Within DD-r2SCANH with spin-orbit coupling, BaCu2GeS4 in P3121 (on the r2SCAN structure) is found to have a computed Eg (direct) of 2.49 eV. In the lab, BaCu2GeS4 (P3121) shows a band gap of 2.49 eV (UV-vis diffuse reflectance).

Within LAK, Ta2NiS5 in No. 63 (based on the r²SCAN-rVV10 crystal structure) is found to have a computed Eg (direct) of 0.09 eV. As measured, it has a band gap of 0.3 eV (single crystal, 15 K, electronic Raman scattering).

EuTiO3 in No. 221 was studied in HSE06+D3, where its computed Eg (direct) equals 0.60 eV.

SeO2 in No. 135 was studied in PBE0, where its computed Eg (direct) equals 6.36 eV.

Na7Co2O6 in No. 15 was studied in r2SCAN+U, where its computed Eg (direct) equals 1.31 eV.

Within GGA-PBE, cubic double perovskite Ba2ZnWO6 is found to have a computed Eg (direct) of 3.11 eV.

K3GdF6 in No. 14 was studied in optB88-vdW, where its computed Eg (direct) equals 5.30 eV.

Within GLLB-SC, Tl2Hg3Te4 in C2/c (on the r2SCAN+rVV10 structure) is found to have a computed Eg (direct) of 1.22 eV. As measured, Tl2Hg3Te4 (C2/c) has an optical gap of 0.9 eV (at an unstated temperature).